DFT results

crystal; space group; system; method; remark; result; observed
LuO2; C2/m; Ti dopant on a Lu site, 1 in every 8 substituted; SCAN+rVV10; doubtful: it includes the strain energy of another functional's geometry; substitution energy 2.19 eV; -
AlFeRu2; R-3m; Hf dopant on a Fe site, 1 in every 8 substituted; rev-vdW-DF2; -; "electronic DOS in a window of about ±0.4 eV centered on the Fermi energy 0.718 states/eV per atom; spin polarisation near the Fermi level 2.37 %; total magnetization of the cell 3.074 μ_B; largest local spin magnetic moment μ_spin 2.633 μ_B"; -
ordered CaAg2Sn1.5Ge0.5; Amm2; -; PET-OMat-S (machine-learned potential); -; "G_Hill 15.98 GPa; VRH Young's modulus 43.47 GPa; highest zone-center phonon frequency of the computed cell 212.0 cm^-1; excess enthalpy over a mechanical mixture of I4/mmm CaAg2Ge2 and I4/mmm CaAg2Sn2 6.414 meV per atom; νH 0.360; longitudinal wave speed cL in a polycrystal 3.368 km s⁻¹"; -
TaMoN; P4/nmm; Se substituting for N, 25% Se; LDA; -; electronic DOS in a window of about ±0.4 eV centered on the Fermi energy 0.344 states/eV per atom; -
LiPd2; Fd-3m; -; PBEsol+DMFT; -; "largest paramagnetic-state d-shell local moment at long times 0.042 μ_B; instantaneous d-shell moment (maximum over sites) 0.651 μ_B"; -
CuPd2Zr; Pmmn; -; HISS+SOC; -; calculated band gap Eg 0.00 eV; -
CaCuO2; Cmmm; (110) surface, 8.1 Å film; PBEsol; -; workfunction 5.84 eV; -
Ta8Mo; I4/mmm; (101) surface, 12.3 Å film; SG4; doubtful: it includes the strain energy of another functional's geometry; surface energy per unit area 3.04 J/m^2; -
L10 FePt; P4/mmm; -; PBEsol; -; "electronic DOS in a window of about ±0.4 eV centered on the Fermi energy 0.778 states/eV per atom; spin polarisation near the Fermi level -27.76 %; largest local spin magnetic moment μ_spin 2.904 μ_B"; ordered moment = 2.8 μB (for Fe, by neutron diffraction, on a bulk sample)
D019 Co3Mo; -; -; AM05; -; "electronic DOS in a window of about ±0.4 eV centered on the Fermi energy 0.983 states/eV per atom; spin polarisation near the Fermi level -3.55 %; largest local spin magnetic moment μ_spin 0.340 μ_B"; -
Li5N4Re; Pmmn; -; PBEsol; -; volume per atom 10.7 Å^3/atom; -
GaNi2Ta(110); Fm-3m; film thickness 6.3 Å; PBEsol; -; surface energy per unit area 2.20 J/m^2; -